r2SCAN+rVV10 predicts that Sr5P8 (space group C2/m, no. 12) has a mean atomic volume of 25.6 A^3/atom.
When V3Te4 (C2/m) is measured, the volume is 22.29 Å³/atom (diffraction). r2SCAN predicts that V3Te4 (space group C2/m) has a mean atomic volume of 24.5 A^3/atom.